| Crystal | Space group | Case | Functional | Remark | Computed Eg [eV] | measured |
|---|---|---|---|---|---|---|
| CdHgTe2 | P21/c | freestanding sheet, 1 layer | HSE06+D3(BJ) | - | 2.00 | - |
| CoGeNb (001) surface | Pnma | 10.6 Å film | vdW-DF3-opt2 | - | 0.00 | - |
| AlAs2Ga | Imm2 | - | DFT-r2SCAN | - | 0.00 | - |
| layered LiMoO2 | R-3m | - | BEEF-vdW | - | 0.00 | - |
| AuBi | - | (110) film, about 10 Å thick | DFT-r2SCAN | - | 0.00 | - |
| rock-salt BrK (001) surface | - | 16.4 Å film | mTASK | doubtful: the result may have an error that comes from the set-up or the analysis | 6.50 | bulk BrK (Fm-3m): band gap = 7.4 eV |
| NbSnTa | I4mm | - | TASK | - | 0.00 | - |
| SrRuGe3 | P63/mmc | (11-20) surface, 12.3 Å film | DFT-r2SCAN | - | 0.00 | - |
| Ag2CdGeSe3Te (010) surface | Cm | 16.8 Å film | DFT (LDA) | - | 0.49 | - |
| GaOTi3 (110) surface | Cmcm | 11.8 Å film | DFT-HSE06 | - | 0.00 | bulk GaOTi3 (Cmcm): band gap = 0 eV (metallic, no gap) |
| AuGaSe2 (101) surface | I-42m | 10.3 Å film | DFT-HSE06 | - | 2.57 | - |
| AgAl7 | R-3m | - | r2SCAN+D3(BJ)-ATM | - | 0.00 | - |
| ZnIn4P4S | R3m | (11-20) surface, 6.2 Å film | WC | - | 0.73 | - |
| RhNi2Al3 | P4/mmm | - | DFT-HSE06 | - | 0.00 | - |
| Ta2Te3 | P21/m | - | DFT-HSE06 | - | 0.00 | - |
| Ni6SnTe2 (100) surface | I4mm | 7.5 Å film | DFT-HSE06 | - | 0.00 | - |
| Ag2Ca4GaZn | R-3m | - | DFT-r2SCAN | - | 0.00 | - |
| IrLiSbSc (110) surface | F-43m | 9.0 Å film | vdW-DF3-opt2 | - | 0.00 | - |
| LiPbRhZr | F-43m | - | HISS+SOC | - | 1.56 | - |
| Co6Ti7 (10-11) surface | R-3m | 4.2 Å film | DFT-PBEsol | - | 0.00 | - |
| Mg3SSe2 (010) surface | Immm | 10.7 Å film | BEEF-vdW | - | 2.18 | - |
| Si3C | P-6m2 | - | N12 | - | 0.00 | - |
| Ca3LaMg4 | P4/mmm | - | DFT-HSE06 | - | 0.00 | - |
| Ca4GeSe5 | I4 | - | DFT-HSE06 | - | 2.90 | - |